Calculated properties

DFT-PBEsol run on Sn2Ge4Si3C3 (P1, no. 1) (remark: doubtful: it relaxed to a cell whose proportions differ from the given one's by over 8%) finished: volume = 17.9 Å³/atom
DFT (r2SCAN) run on HfTiN2O (I4mm, no. 107) finished: volume = 15.7 Å³/atom
hybrid DFT (HSE06) run on Nb2Tl (I4/mmm) finished: volume = 19.5 Å³/atom
HSE06+D3 run on ZrSe2 (R-3m), -0.75% biaxial strain in the (0001) plane finished: volume = 26.4 Å³/atom
optPBE-vdW run on NbVAu2 (P4/mmm), +1.5% biaxial strain in the (110) plane finished: volume = 17.0 Å³/atom
DFT (r2SCAN) run on spinel CdIn2O4 (Fd-3m, no. 227), (110) biaxial strain, ε = -1% finished: volume = 13.8 Å³/atom [observed: unstrained CdIn2O4 (Fd-3m): volume = 13.75 Å³/atom (diffraction)]
HSE12s+SOC run on SiGeSb (P-3m1, no. 164) finished: volume = 30.7 Å³/atom
DFT (r2SCAN) run on wurtzite CdSe (P63mc, no. 186), pressure: 1 GPa finished: volume = 28.4 Å³/atom [observed: CdSe (P63mc) at ambient pressure: volume = 28.05 Å³/atom (diffraction)]